1. trigonal CuCoSe₂ (P3m1): PET-OMat-S (machine-learned potential) (remark: not the ground state) Voigt–Reuss–Hill shear modulus 10.01 GPa, Young's modulus E in the Hill approximation 28.37 GPa, elastic tensor component C11 72.19 GPa, elastic tensor component C12 56.23 GPa, elastic tensor component C13 42.03 GPa, elastic tensor component C33 90.79 GPa
2. 2H-SnS₂ (P3̄m1): HSE06@PBE calculated minimum direct energy gap 2.594 eV [expt.: smallest direct gap = 2.88 eV (optical measurement)]
3. AsCl₃, sheet: GLLB-SC calculated minimum direct energy gap 4.847 eV
4. orthorhombic TaW (Cmmm), (100) in-plane biaxial strain of -3.6%: PBE wavenumber of the lowest-lying optical phonon at the Brillouin zone centre (negative if imaginary) 148.3 cm-1
5. Ba2ZrSnO6 (P4/mmm), at 8 GPa: LDA incompressibility 207 GPa
6. monoclinic Y₂ScBN₄ (P2/m): PBEsol wavenumber of the lowest-lying optical phonon at the Brillouin zone centre (negative if imaginary) -649.8 cm-1
7. Sn₃Se₄S₂, sheet: GLLB-SC (remark: doubtful) CBM effective mass 0.36 m₀
8. rhombohedral Zn₂STe (R3m), +2.25% [0001] uniaxial strain, lateral dimensions fixed: HSE06 calculated band gap 1.1 eV [expt.: unstrained ZnS0.5Te0.5 (alloy): band gap = 2.36 eV]
9. monoclinic SnGe (C2/m), +2.25% equibiaxial strain in (001), other strain components zero: PBEsol average nearest-neighbor distance 2.774 angstrom, min. Sn–1NN distance 2.900 angstrom, maximum distance from Sn to its first-shell neighbors 3.675 angstrom
10. orthorhombic CsPbBr₃: r2SCAN enthalpy of formation -1.6 eV per atom
11. tetragonal RbK₂Mn₂F₇ (I4/mmm), (001) in-plane biaxial strain of +1%: MACE-MPA-0 (machine-learned potential) (remark: not the ground state; without LO-TO splitting) highest phonon wavenumber at q = 0 (without LO–TO splitting) 370 cm-1
12. orthorhombic Ag₅Cl₃I₂ (Immm): PBEsol incompressibility 52 GPa
13. AlBN2 (P-6m2): PBE+D3(BJ) atomic volume 12 Å³/atom
14. HfZrTi4N6 (C2/m): SevenNet-0 (machine-learned potential) incompressibility 264 GPa
15. NiCo3 (Pm-3m): LDA atomic volume 10 Å³/atom
16. orthorhombic In₄AlSb₅ (Imm2), pressure: 1.5 GPa: PBEsol maximum distance from In to its first-shell neighbors 2.799 angstrom, relative volume change -3.157 %
17. hexagonal Pd₂Co₂GeSi (P6̄m2): LDA (remark: not the ground state) magnetic moment 0.1 Bohr magnetons per atom
18. La2HfN2Te2 (P-6m2): r2SCAN calculated band gap 0.0 eV
19. hexagonal WPF (P6̄m2): rev-vdW-DF2 enthalpy of formation -0.4 eV per atom
20. cubic YAl₃ (Fm3̄m): PBEsol (remark: doubtful) mean Fermi speed 7.308 10⁵ m/s
21. KAlSiO4 (P31c), -3% biaxial strain in the (0001) plane, other dimensions held: PBEsol average nearest-neighbor distance 1.813 angstrom, min. Al–1NN distance 1.734 angstrom, maximum distance from Al to its first-shell neighbors 1.741 angstrom
22. MoS₂, sheet: r2SCAN electron affinity χ 4.4 eV
23. cubic Mn₃Ge (Pm3̄n), -2% strain applied along the [001] axis: PBEsol atomic volume 11 Å³/atom
24. hexagonal ZrWSi (P6̄2m): TPSS (remark: doubtful: it includes the strain energy of another functional's geometry) enthalpy of formation -0.6 eV per atom
25. GaAl3N4 (P-4m2), at 15 GPa: HSE06@PBE calculated minimum direct energy gap 4.682 eV [expt.: Al0.75Ga0.25N (alloy, wurtzite, P63mc): band gap = 5.25 eV (film, 300 K, deep-UV photoluminescence)]
26. trigonal HfTiS₄ (P3̄m1), +2.4% [0001] uniaxial strain, lateral dimensions fixed: PBE+D3(BJ) average nearest-neighbor distance 2.479 angstrom, min. Ti–1NN distance 2.442 angstrom, maximum distance from Ti to its first-shell neighbors 2.442 angstrom
27. Cd5HgS5Se (P3m1), at 0.5 GPa: PBE CBM effective mass 0.08 m₀
28. D88 Mo₅Si₃: revPBE (remark: doubtful: the average over energy may be far from the value at the Fermi level itself, and can even change the other way) density of states N(E) averaged over approximately EF ± 0.4 eV 0.836 states/eV per atom
29. orthorhombic V₂TaNbO₈ (C222), (001) in-plane biaxial strain of -1.5%: PBE maximum atom-resolved spin moment 1.751 μB, total energy per atom referenced to zero strain 3.602 meV/atom, half-trace of the in-plane stress tensor (compression negative) -2.682 GPa
30. rhombohedral Li₄TaCo₃O₈ (R3̄m), -1.5% strain applied along the [0001] axis: CHGNet 0.3.0+D3(BJ) (machine-learned potential) atomic volume 9 Å³/atom
31. hawleyite (CdS): PBE+D3 atomic volume 25 Å³/atom [expt.: volume = 24.81 Å³/atom (diffraction)]
32. monoclinic GaAlSe₃ (C2/m): r2SCAN enthalpy of formation -0.8 eV per atom